* γ-ZrH: r2SCAN+rVV10 ρ 5.89 g/cm³, energy above the convex hull of competing phases -13 meV atom⁻¹, cohesive energy (E_coh) 4.66 eV atom⁻¹, DOS at the Fermi level 0.43 per eV per atom
* AlCuS2(010) [Cm]: r2SCAN+rVV10 semilocal ionisation potential IP = E_vac − E_V 5.09 eV, electron affinity at the semilocal level 3.53 eV
* KBCl4 [P21]: evGW0 from r2SCAN evGW0 direct band gap 9.56 eV
* L12 Pt3Zn [Pm-3m]: PBEsol V/N 14.5 Å³/atom; vs experiment: volume = 14.75 Å³/atom (diffraction)
* Al2ZnSe4 [I-4], Be on the Al site (Be_Al): the study of a defect (r2SCAN+rVV10, against HSE06's band edges, with one trapped carrier's self-interaction removed) formation energy of the defect with the Fermi level at mid-gap, under growth conditions that favour it 0.19 eV
* Al12Ga24N36 doped with beryllium: VASP (HSE06 on PBE+U geometries) defect energy level relative to the valence band maximum 0.6704 eV, hole capture barrier height 3.67e-05 eV, log10 of the hole-capture rate coefficient -4.48 cm³/s, DLTS peak temp. 264 K
* SnS with 10^18.75 potassium dopant atoms per cubic centimetre, synthesized at 480 °C with the anion share set to 1: our DFT code (r2SCAN) (remark: in holes, at the solubility limit) log10 doping limit (cm⁻³) 20.01
* U2HgO7(010) [C2/m]: r2SCAN+rVV10 surface energy σ 0.87 J m-2
* mixed CF3/P-terminated Ge(111) (CF3:P = 2:1): VASP (PBE) grafting energy (ΔE_graft) 0.698 eV per site
* ZnO doped to 10^20.7 cm⁻³ with lithium, grown at 400 °C in 10^0 bar of hydrogen with the anion chemical potential a fraction 0.98 of the way from the anion-poor to the anion-rich limit, and subsequently annealed at 400 °C: our DFT code (r2SCAN) (remark: hydrogen from H2 or its compound with the anion, whichever gives it the lower chemical potential) electronic chemical potential μ_e at T = 300 K 0.0188 eV, log₁₀(solubility/cm⁻³) 19.80, solute supersaturation Δμ 0.185 eV
* Mg4BaSi3(102) [P4/mmm]: PET-MAD transition-state energy for H2 dissociation (MLIP energies and geometries) 0.42 eV, dissociative adsorption energy of H2 with fragments on neighboring sites, relaxed and evaluated with a machine-learned potential 0.17 eV
* BePtCa [I41md]: r2SCAN+rVV10 ρ 7.35 g/cm³, energy above the convex hull of competing phases 75 meV atom⁻¹, cohesive energy (E_coh) 4.76 eV atom⁻¹, DOS at the Fermi level 0.45 per eV per atom